First-principles data

| compound | symmetry | system | method | remark | result | observed |
|---|---|---|---|---|---|---|
| W5MoNb4Ta2 | I4/mmm, No. 139 | - | r2SCAN | - | mean atomic volume 16.8 A^3/atom | - |
| Bi2Ba2O5 | P21/c, No. 14 | - | r2SCAN | - | unit-cell edge length a 7.416 Å; lattice constant b 7.543 Å; c lattice constant 6.169 Å; density ρ 7.560 g/cm³; average nearest-neighbour interatomic distance 2.207 Å; ∠(a, c) of the conventional cell 100.4 ° | a = 7.341, b = 7.579, c = 6.072 Å (synchrotron X-ray and neutron powder diffraction, on the paper's own axes) |
| HfPbO3 | C2/m, No. 12 | - | PBEsol | - | mean atomic volume 15.0 A^3/atom | HfPbO3 (Pbam): volume = 14.10 Å³/atom (100 K, diffraction) |
| NiScGe | P63mc, No. 186 | on the lattice of ScNiSn | PBEsol | - | ρλ along the c-axis 7.580 10⁻¹⁶ Ω m² | - |
| 1T-VS2 | P-3m1 | +1.12% shear strain between [11-20] and [0001] | optB86b-vdW | - | net magnetization 0.19 μ_B/atom | - |
| Cd4Zn3Te7 | R3m | - | PBEsol | doubtful | average high-frequency dielectric constant 9.180; lattice thermal conductivity at 300 K, averaged over x, y and z 3.767 W/(m K); κ_ph(300 K) perpendicular to the c axis 3.978 W/(m K); κ_L,c(300 K) 3.345 W/(m K); lattice thermal conductivity (κ_xx + κ_yy + κ_zz)/3 at 300 K with one isotope per element 3.834 W/(m K); n_∞ (orientational average) 3.030 | - |
| Fe4LaSr3C4 | I4mm, No. 107 | - | PBEsol | - | frequency of the lowest Γ-point optical mode (negative values denote imaginary frequencies) 68.32 cm-1 | - |
| NbAlO4 | P2/c, No. 13 | - | PET-MAD-S 1.6+D3(BJ) (machine-learned potential) | - | mean atomic volume 10.0 A^3/atom | - |
| ZnBr3 | C2 | - | PBEsol | - | static k value 6.2 | - |
| SnGaMg4 | P4/mmm, No. 123 | - | PBEsol | - | frequency of the lowest Γ-point optical mode (negative values denote imaginary frequencies) 90.22 cm-1; ab-plane electron-phonon resistivity at 300 K 14.49 uOhm cm; phonon contribution to the c-axis resistivity at 300 K 16.58 uOhm cm; dimensionless electron–phonon coupling λ_el-ph 0.298; electron MFP at 300 K 12.97 nm | - |
| FrScTe2 | P63/mmc | - | PBEsol | - | average electron effective mass 0.52 m_0 | - |
| CdZn3O4 | P-4m2 | - | HSE06 | - | calculated E_g 1.63 eV | CdZn3O4 (alloy, P63mc): band gap = 2.46 eV (film, near-band-edge luminescence) |
| AlKS2 | P-4m2, No. 115 | - | r2SCANh | - | calculated E_g (direct) 3.254 eV | - |
| Al2ZnNiBa | I4mm, No. 107 | - | HISS | - | calculated E_g 0.00 eV | - |
| InNbTiHf | P4mm, No. 99 | - | HSE06 | - | electronic density of states near the Fermi level (within about 0.2 eV) 0.654 states/eV per atom; avg. Fermi velocity v_F 4.506 10⁵ m/s; polycrystalline shear modulus in the Voigt-Reuss-Hill approximation 55.11 GPa; VRH Young's modulus 142.9 GPa; elastic constant C11 167.1 GPa; elastic constant C12 103.2 GPa | - |
| LaW2Si2C | P4/mmm | - | PET-OMAD-S (machine-learned potential) | - | B_0 171 GPa | - |
| InWZr2 | P4/mmm, No. 123 | - | HSE06 | - | θ_D^el 283.5 K | - |
| Mg4S2SeTe | Pm | - | PBEsol+D3(BJ) | - | mean atomic volume 25.4 A^3/atom | - |
| FeAu2Cu | P4/mmm | - | PET-OMat-S (machine-learned potential) | - | polycrystalline shear modulus in the Voigt-Reuss-Hill approximation 34.19 GPa; VRH Young's modulus 94.55 GPa; elastic constant C11 165.3 GPa; elastic constant C12 107.8 GPa; elastic constant C13 127.5 GPa; elastic constant C33 153.0 GPa | - |
| SbP3O4F4 | P1 | - | r2SCAN+D4 | doubtful | hole conductivity effective mass (directional harmonic mean) 2.073 m_0 | - |
| CuPdRhZr | Pmmm, No. 47 | - | RPA@r2SCAN | - | ΔE_f -0.65 eV/atom | - |
| GaPtSr | P-6m2, No. 187 | - | PET-OMAD-S (machine-learned potential) | - | B_0 65 GPa | - |
| La4S2TeSeH4 | C2/m, No. 12 | - | PET-OMat-S (machine-learned potential) | - | mean atomic volume 19.7 A^3/atom | - |
| MgNaCsSe2 | I-4m2, No. 119 | - | PET-OMAD-S (machine-learned potential) | - | frequency of the lowest Γ-point optical mode (negative values denote imaginary frequencies) 41.85 cm-1 | - |